KCO2H in Cmcm | DFT-r2SCAN | onset energy of strong light absorption (abs. coeff. 10/μm): 6.015 eV | reflectivity R(λ = 589 nm): 4.778 % | index of refraction at 589 nm: 1.560 | extinction coefficient at 589 nm: 0.000 | index of refraction at 193 nm: 1.999 | extinction coefficient at 193 nm: 0.669
InAlSb2 in P3m1 | DFT-PBEsol | density: 5.018 g/cm^3 | mean nearest-neighbor separation: 2.721 Å | lattice constant a: 4.471 Å | unit-cell edge length c: 14.73 Å | average of the 4 shortest interatomic distances from the Sb site: 2.747 Å
ScCuS2 in I-42d | DFT-HSE06 | calculated minimum direct band gap: 2.469 eV; vs experimental value: ScCuS2 (P3m1): smallest direct gap = 2.3 eV (optical absorption)
Si3GeO8 in I-42m | r2SCAN+D3(BJ) | effective mass of electrons: 0.51 mₑ
Au8Fe in I4/mmm | MACE-MPA-0 (machine-learned potential) | V/N: 17.5 Å3/atom
Ti3Pd5 in P4/mmm, -2.4% uniaxial strain along [100] | DFT-PBEsol | V/N: 15.0 Å3/atom
palmierite-type V2Sr3O8, +0.75% uniaxial strain along [1-100] | MACE-MPA-0 (machine-learned potential) | V/N: 14.8 Å3/atom; vs experimental value: unstrained V2Sr3O8 (R-3m): volume = 14.10 Å³/atom (diffraction)
C16H48Ge4Tl2P2 in P-1 | BLYP+D3(BJ) | effective mass of electrons: 0.58 mₑ
WMoCa6O12 in R-3 | DFT-PBEsol | V/N: 13.7 Å3/atom
In2Se in P-3m1 | WC | density of states within about 0.2 eV of the Fermi energy: 0.303 states/eV per atom
NiO in R-3m, +1.5% uniaxial strain along [1-100] | PBEsol+U | net spin moment: 0.00 Bohr magnetons per atom
HgZn5Se3Te3 in P3m1, +2.25% shear strain between [11-20] and [1-100] | DFT-HSE06 | calculated minimum direct band gap: 1.113 eV | strain energy: 0.977 meV per atom | shear stress τ: 0.505 GPa